Calculated properties

SevenNet-0+D3(BJ) (machine-learned potential) run on GeBr4 (P-43m), (001) biaxial strain, ε = +3% finished: mean atomic volume = 38.2 Å^3/atom; vs measured: unstrained GeBr4 (P21/c): volume = 34.68 Å³/atom (93 K, diffraction)